SevenNet-l3i5 (machine-learned potential) predicts that tantalum(III) nitride (P63/mmc, no. 194) ((11-20) plane strained biaxially by -0.5%) has a volume of 10.7 Å³/atom. When unstrained TaN (P63/mmc) is measured, the volume is 9.89 Å³/atom (diffraction).
PBEsol gives In3AlN3As (Pm) a volume of 17.2 Å³/atom.
LDA predicts that PdNi3SiGe3 (Pm, no. 6) has a volume of 13.2 Å³/atom.
SevenNet-l3i5 (machine-learned potential) predicts that Cr3Fe3Ir2 (P-6m2, no. 187) has a volume of 12.2 Å³/atom.
MACE-MPA-0 (machine-learned potential) gives hafnium(IV) silicate (I-4m2, no. 119) a volume of 11.5 Å³/atom. In the lab, HfSiO4 (I41/amd) shows a volume of 10.73 Å³/atom (diffraction).
PBE+D3(BJ) predicts that FeB3N4 (P-6m2, no. 187) (under 1 GPa pressure) has a volume of 9.9 Å³/atom.
PBEsol predicts that ordered Ta0.5Nb0.5C (P-6m2, no. 187) ((0001) plane strained biaxially by +1.6%) has a volume of 13.2 Å³/atom.
PET-OMAD-S (machine-learned potential) predicts that CaBe2Ge2 (P4/nmm, no. 129) has a volume of 15.5 Å³/atom. In experiments on it, the volume is 16.03 Å³/atom (diffraction).